Calculated properties

Experiment gives unstrained Bi2YO4Cl (P4/mmm) a band gap of 2.5 eV (powder, diffuse reflectance).
Q: What does PBE0@PBE give for tetragonal Bi2YO4Cl in P4/mmm (+1.5% biaxial strain in the (110) plane)?
A: The computed E_gap is 3.07 eV.

In the lab, Te (P3121) at ambient pressure shows a volume of 33.99 Å³/atom (diffraction).
Q: What does r2SCAN+rVV10 give for t-Te (at 4.5 GPa)?
A: The atomic volume is 30.2 Å³/atom.

Q: What does PET-OMAD-S (machine-learned potential) give for rhombohedral Ga3In2P5 in R3m?
A: The elastic stiffness coefficient c44 is 31.83 GPa.

Task: estimate the GGA-PBEsol result for orthorhombic Ni6MnV in Pmm2 (+4.5% shear strain between [010] and [100]).
Answer: N(E) within ~0.2 eV of E_F 0.859 states/eV per atom, DOS spin polarization near E_F 7.18 %, maximum site-projected spin moment 2.854 Bohr magnetons, total energy per atom referenced to zero strain 4.761 meV atom⁻¹ and shear stress component 3.114 GPa

Q: What does LDA give for Ge4HfSnO8 in P2/m?
A: The computed E_gap is 1.49 eV.

Q: What does Vashishta (force field) give for zinc-blende InP (-1% biaxial strain in the (001) plane)?
A: The total energy per atom referenced to zero strain is 1.532 meV atom⁻¹ and the mean in-plane stress (negative in compression) is -0.978 GPa.

Q: What does GGA-PBE give for hexagonal VZrS4 in P-6m2 (+1% biaxial strain in the (0001) plane)?
A: The net spin moment is 0.13 μ_B/atom.

Q: What does GGA-PBEsol give for rhombohedral AlIn2ScO6 in R3?
A: The electron band mass is 0.30 mₑ.

Q: What does LDA give for orthorhombic Cu3InO2 in Cmme (remark: doubtful: it relaxed to a cell whose proportions differ from the given one's by over 8%)?
A: The N(E) within ~0.4 eV of E_F is 0.239 states/eV per atom.

Q: What does GFN1-xTB (tight binding) give for SnSi5 in C2/m (remark: without LO-TO splitting)?
A: The highest phonon wavenumber at q = 0 (without LO–TO splitting) is 476 cm-1.

Task: estimate the LDA result for NbTaC2 in P4/mmm (remark: doubtful: it includes the strain energy of another functional's geometry).
Answer: formation energy per atom -0.66 eV/atom

Q: What does LDA give for Cu3Au-type Nb3Si (remark: doubtful: it includes the strain energy of another functional's geometry)?
A: The formation energy per atom is -0.26 eV/atom.

Q: What does GGA-PBE give for monoclinic Nb4AsP3 in Cc (Cc order with 38% unlike pairs)?
A: The E − E(C2 ordering) is -5.342 meV atom⁻¹.

Task: estimate the r²SCAN result for trigonal HgMnS2 in P3m1 (on the lattice of CdHgS2).
Answer: net spin moment 1.25 μ_B/atom

Experiment gives unstrained VCrO4 (Cmcm) an ordered moment of 2.1 μB (for Cr, 4.2 K).
Task: estimate the GGA-PBE result for tetragonal VCrO4 in I41md (+1.5% shear strain between [100] and [001]).
Answer: maximum site-projected spin moment 2.477 Bohr magnetons, total energy per atom referenced to zero strain 0.369 meV atom⁻¹ and shear stress component 2.571 GPa

Q: What does PET-OMAD-S (machine-learned potential) give for rhombohedral Sn2CSi in R3m (-0.5% biaxial strain in the (0001) plane)?
A: The total energy per atom referenced to zero strain is 0.460 meV atom⁻¹ and the mean in-plane stress (negative in compression) is -0.715 GPa.

Q: What does GGA-PBE give for cubic PbSn3Te4 in Pm-3m (remark: doubtful: the gap is so narrow that the bands may be crossed or inverted)?
A: The computed E_gap is 0.08 eV.

Q: What does revPBE give for trigonal ZnMgO2 in P3m1 (remark: without LO-TO splitting)?
A: The highest phonon wavenumber at q = 0 (without LO–TO splitting) is 510 cm-1.

Task: estimate the revPBE result for trigonal Pb2CGe in P3m1.
Answer: atomic volume 27.4 Å³/atom

Q: What does GGA-PBE give for a 2D sheet of InFeO2Cl2?
A: The maximum site-projected spin moment is 4.151 Bohr magnetons.

Q: What does GGA-PBEsol give for Ti2VWMn4 in R-3m?
A: The net spin moment is 0.05 μ_B/atom.

Q: What does LAK give for orthorhombic Ag2AuRu in Pmm2?
A: The N(E) within ~0.2 eV of E_F is 0.612 states/eV per atom and the Fermi-surface average of v_F is 4.142 10⁵ m/s.

Q: What does PET-OMAD-S (machine-learned potential) give for tetragonal W2TeO9 in P4/mmm (-2% biaxial strain in the (001) plane)?
A: The atomic volume is 13.6 Å³/atom.

Task: estimate the GGA-PBE result for rhombohedral NbHf3N4 in R-3m (-2% biaxial strain in the (0001) plane).
Answer: computed E_gap 0.00 eV